We ran MACE-MPA-0+D3(BJ) (machine-learned potential) on ordered Ga₀.₂₅Al₀.₇₅N in Cm (-0.75% biaxial strain in the (001) plane) and found that its average volume per atom is 10.6 Å³/atom.
We ran SevenNet-0 (machine-learned potential) on Be2TeSe in P-4m2 and found that its average volume per atom is 20.1 Å³/atom.
We ran GGA-PBEsol on RbAuO₂ in Cmcm (+1.6% biaxial strain in the (001) plane) and found that its average volume per atom is 22.1 Å³/atom. Experiment gives unstrained RbAuO2 (Cmcm) a volume of 20.89 Å³/atom (diffraction).
We ran DFT-LDA on Ag₂I₃ in R-3c (at 1.5 GPa) (remark: doubtful: it relaxed to a cell whose proportions differ from the given one's by over 8%) and found that its average volume per atom is 28.0 Å³/atom.
When La₅YO₉ in R3 is calculated with MACE-MPA-0 (machine-learned potential), the average volume per atom is 16.1 Å³/atom.
When ZrSi3C2Ge2 in P3m1 is calculated with PET-OMAD-S (machine-learned potential), the average volume per atom is 14.7 Å³/atom.
When L10 PtFe in P4/mmm is calculated with GGA-PBEsol (remark: not the ground state), the average volume per atom is 13.3 Å³/atom. Measurements on it find a volume of 13.80 Å³/atom (diffraction).
We ran PBE+U on TiO2 in Fd-3m (+2.4% biaxial strain in the (001) plane) and found that its average volume per atom is 25.9 Å³/atom. When unstrained TiO2 (P42/mnm) is measured, the volume is 10.41 Å³/atom (diffraction).
When TaNbAsP in Imm2 (-3.6% biaxial strain in the (010) plane) is calculated with GGA-PBE, the average volume per atom is 16.1 Å³/atom.
We ran GGA-PBEsol on Au2PbCO in Amm2 and found that its average volume per atom is 16.9 Å³/atom.
We ran PBEsol+D3(BJ) on ordered CdTe₀.₅Se₀.₅ in P-4m2 (-4.5% biaxial strain in the (001) plane) and found that its average volume per atom is 29.5 Å³/atom.
When La₃CoNi₂ in Pnma is calculated with GGA-PBE, the average volume per atom is 22.5 Å³/atom.
We ran PBE+U on Mn₂CrAs₂O₉ in Iba2 and found that its average volume per atom is 15.7 Å³/atom.
When ordered Ge₀.₉₃₇₅Si₀.₀₆₂₅ in Pm is calculated with GGA-PBEsol, the average volume per atom is 22.7 Å³/atom.
We ran MACE-MPA-0 (machine-learned potential) on ordered Sn₀.₅Ge₀.₅Pb₂ in P3m1 (at 0.5 GPa) and found that its average volume per atom is 37.1 Å³/atom.
When YPbPS in P4/mmm (-1.2% biaxial strain in the (001) plane) is calculated with r2SCAN meta-GGA, the average volume per atom is 24.0 Å³/atom.
We ran DFT-LDA on Y2ScInN4 in P2/m (-2.4% biaxial strain in the (001) plane) and found that its average volume per atom is 12.4 Å³/atom.
When LiPdGa2 in Fm-3m (+1.6% biaxial strain in the (001) plane) is calculated with r2SCAN meta-GGA, the average volume per atom is 14.4 Å³/atom. Measurements on unstrained LiPdGa2 (Fm-3m) find a volume of 13.87 Å³/atom (diffraction).
When PbBi in Pm-3m is calculated with GGA-PBE, the average volume per atom is 31.9 Å³/atom.
When ZrSiO₄ in F-43m is calculated with GGA-PBEsol, the average volume per atom is 23.4 Å³/atom. In experiments on ZrSiO4 (I41/amd), the volume is 10.94 Å³/atom (diffraction).
We ran r2SCAN meta-GGA on Ni₂₀B₆Sn₃ in Fm-3m (-3% uniaxial strain along [111]) and found that its average volume per atom is 10.1 Å³/atom. When unstrained Ni20B6Sn3 (Fm-3m) is measured, the volume is 10.26 Å³/atom (diffraction).
When WTi₃Si₄ in Pmm2 (-0.5% biaxial strain in the (001) plane) is calculated with GGA-PBE, the average volume per atom is 14.8 Å³/atom.
When Ge3Br2I4 in P-3m1 (-2% biaxial strain in the (0001) plane) is calculated with optB88-vdW, the average volume per atom is 34.4 Å³/atom.
When NbSSe in R3m is calculated with r²SCAN+rVV10, the average volume per atom is 21.0 Å³/atom.